## Ba₂GeO₄ (dibarium germanate) in I4/mmm, on the lattice of Ba2SnO4
sX-LDA results
calculated bandgap energy: 3.38 eV

## Mg₂ZnO₃ in Cc, +2.4% biaxial strain in the (001) plane
AM05 results
calculated bandgap energy: 2.27 eV

## KHCl₂ in R-3m, on the lattice of TlHCl2
BEEF-vdW results
calculated bandgap energy: 4.86 eV

## chalcopyrite zinc silicon nitride
PBEsol results
calculated bandgap energy: 3.25 eV

## TiW₂Sn in Ama2
HSE03 results
calculated bandgap energy: 0.00 eV

## ordered In₀.₂₅Al₀.₇₅As₀.₂₅Sb₀.₇₅ in Cm, +3% biaxial strain in the (001) plane, other dimensions held
r2SCAN+D4 results
calculated bandgap energy: 0.55 eV

## TaV₂N₃ in P31m
PBEsol+DMFT results
calculated bandgap energy: 0.00 eV

## Li₂BaSe₂ in P-3m1, on the lattice of Li2SrSe2
DD-PBE0 results
calculated bandgap energy: 3.62 eV

## KTaO₃ (potassium metatantalate) in Pm-3m, +5.4% shear strain between [001] and [110]
GLLB-SC results
calculated bandgap energy: 4.30 eV
experiment: KTaO3 (Pm-3m): band gap = 3.6 eV (n-type)

## SrAg₂Se₂ in I4/mmm
HSE06 results
calculated bandgap energy: 1.23 eV

## KNa₄CuO₂Se in P4/mmm
HSE06 results
calculated bandgap energy: 2.84 eV

## InGa3As4 in Pmm2
WC results
remark: doubtful: the gap is so narrow that the bands may be crossed or inverted
calculated bandgap energy: 0.04 eV
experiment: In0.25Ga0.75As (alloy, F-43m): band gap = 1.18 eV (film, strained on GaAs, optical measurement)

## cubic perovskite CsYbCl₃, +2.4% uniaxial strain along [110]
SG4 results
remark: 4f levels left out
calculated bandgap energy: 5.41 eV

## BaCdO₂ in P3₁21, on the lattice of BaZnO2
PBEsol0 results
calculated bandgap energy: 4.06 eV

## OsGe in P2₁3
HISS results
calculated bandgap energy: 1.22 eV

## 3R-MoSSe
LDA results
calculated bandgap energy: 0.75 eV
experiment: MoSSe (Janus 1H monolayer, P3m1): optical gap = 1.75 eV (monolayer, 77 K, photoluminescence)

## GaS (gallium monosulfide) in R-3m, +2.25% shear strain between [1-100] and [0001]
rev-vdW-DF2 results
calculated bandgap energy: 1.30 eV
experiment: GaS (3-layer polytype, R-3m): band gap = 2.55 eV (film, room-temperature photoluminescence)

## B₂NP in Pmn2₁, +1.8% shear strain between [100] and [010]
LDA (VWN) results
calculated bandgap energy: 0.21 eV

## KCaBiI₆ in P312, +1.6% biaxial strain in the (0001) plane, other dimensions held
r2SCAN+D3(BJ)-ATM results
calculated bandgap energy: 3.21 eV

## SrAg₂GaGe in I4mm
HSE06 results
calculated bandgap energy: 0.00 eV

## BiSb3Se4Te2 in R3m
HSE06 results
calculated bandgap energy: 0.80 eV

## InAl₂P₃ in I-4m2
HSE06 results
calculated bandgap energy: 2.26 eV

## ordered Mg₀.₂Zn₀.₈Se in I-4m2, -1.5% biaxial strain in the (001) plane
PBEsol results
calculated bandgap energy: 1.43 eV

## HfSi₄C₅ in Cm
HISS+SOC results
calculated bandgap energy: 0.00 eV

## ScSi₂TaO₈ in I-4
PBE0 results
calculated bandgap energy: 5.95 eV

## PtSSe in P2/m
LDA results
calculated bandgap energy: 0.00 eV

## 8H-carborundum, +1.5% uniaxial strain along [0001]
HSE06 results
calculated bandgap energy: 2.62 eV
experiment: unstrained SiC (8H, P63mc): band gap = 2.86 eV (indirect, exciton gap)

## SrPbWMoO8 in I-4, on the lattice of BaSrWMoO8
HSE06 results
calculated bandgap energy: 4.74 eV

## TiAs in P-6m2
LDA (VWN) results
calculated bandgap energy: 0.00 eV
experiment: TiAs (P63/mmc): band gap = 0 eV (metallic, no gap)

## Cr₈Al₃B in P422, on the lattice of W8Al3B
LDA results
calculated bandgap energy: 0.00 eV

## LiSr₂CuO₄ in P4/mmm
HSE06 results
calculated bandgap energy: 1.88 eV

## ZnSc₂SnN₄ in I-4
HSE06 results
calculated bandgap energy: 3.34 eV